Computed values

At the r2SCAN meta-GGA level, Y2NiAl4Ge2 [I4/mmm, No. 139] (-1.2% biaxial strain in the (110) plane) shows a calculated electronic band gap of 0.0 eV.

According to HSE06 hybrid DFT, BaSrSc4O8 [P-31m, No. 162] has a calculated electronic band gap of 5.6 eV.

According to GLLB-SC, SrZrO3 [Cmcm, No. 63] (at 2.5 GPa) has a calculated electronic band gap of 6.7 eV.

At the HSE06 hybrid DFT level, Ca2ZnNSb [P2_1/m, No. 11] (+0.5% biaxial strain in the (100) plane) shows a calculated electronic band gap of 0.9 eV.

When Mg2GeO4 (spinel, Fd-3m) is measured, the optical gap is 5.1 eV (film, spectroscopic ellipsometry). According to HSE06 hybrid DFT, Mg2GeO4 [C2/m, No. 12] (on the lattice of Mg2SnO4) (remark: doubtful: a control may not isolate what it is meant to, or may not be quite as described) has a calculated electronic band gap of 4.4 eV.

At the r²SCAN-L level, Pd3Zn2In [P4/mmm, No. 123] (-2.4% uniaxial strain along [100]) shows a calculated electronic band gap of 0.0 eV.

At the DD-r²SCANH level, BaHfAs2O8 [P-3m1, No. 164] (on the lattice of BaHfV2O8) shows a calculated electronic band gap of 6.9 eV.

At the rMS-RPBEl level, Pd6CoAl2 [Fmmm] (+2% biaxial strain in the (001) plane) shows a calculated electronic band gap of 0.0 eV.

According to HSE06+D3, B2S2O9 [C2] (+0.5% biaxial strain in the (001) plane) has a calculated electronic band gap of 9.3 eV.

When Nb3In (Pm-3n) is measured, the band gap is 0 eV (a metal, no gap). According to DFT (PBEsol), Nb3In [P4/mmm, No. 123] has a calculated electronic band gap of 0.0 eV.

In the lab, Nb0.875Ti0.125 (alloy, Im-3m) shows a band gap of 0 eV (a metal, no gap). According to PBEsol+DMFT, TiNb7 [P4/mmm, No. 123] has a calculated electronic band gap of 0.0 eV.

According to HSE06 hybrid DFT, Na3InCl6 [R-3, No. 148] has a calculated electronic band gap of 5.2 eV.